First-principles data

Within DFT (PBEsol), SnSiN2 (Ima2, No. 46) is found to have a static dielectric constant of 31.
Rb2KTaNb2O9 (P3m1, No. 156) was studied in N12, where its static dielectric constant equals 28.
In experiments on MgGa2O4 (spinel, Fd-3m), the static permittivity is 11.7. Within DFT (PBEsol), magnesium gallate (R3m, No. 160) is found to have a static dielectric constant of 11.
Fr2Se (Fm-3m) was studied in DFT (PBEsol), where its static dielectric constant equals 7.
Ti4Co3IrAs4 (P-43m, No. 215) was studied in DFT (PBEsol) (remark: doubtful), where its static dielectric constant equals 29.
Within DFT (PBEsol), Mg5Se4Te (I-4m2) is found to have a static dielectric constant of 7.
Ge3Si3N8 (Cc, No. 9) was studied in DFT (r2SCAN), where its static dielectric constant equals 8.
Within r²SCAN+D4, ZnAl2SeTe3 (P1, No. 1) is found to have a static dielectric constant of 9.
Within DFT (PBEsol), Cs2MgBr2Cl2 (I4/mmm) is found to have a static dielectric constant of 7.
Within r²SCAN+D3(BJ), calcium pyrovanadate (C2/m, No. 12) is found to have a static dielectric constant of 9.
Within DFT (PBEsol), MgCdZn4S6 (Cm, No. 8) is found to have a static dielectric constant of 9.
Zr4Pt4SnGeSi2 (Pm, No. 6) was studied in DFT (PBEsol) (remark: doubtful), where its static dielectric constant equals 21.
NaZn2InS4 (Cm, No. 8) was studied in DFT (PBEsol) (remark: doubtful), where its static dielectric constant equals 10.
MgZnSiGeO6 (Cm) was studied in DFT (PBEsol), where its static dielectric constant equals 20.
alpha-strontium uranate was studied in DFT (PBEsol), where its static dielectric constant equals 20.
Experimentally, Zn2SiO4 (R-3) has a static permittivity of 6.6 (polycrystal, millimetre-wave dielectric measurement). Within DFT (r2SCAN), Zn2SiO4 (R-3) is found to have a static dielectric constant of 7.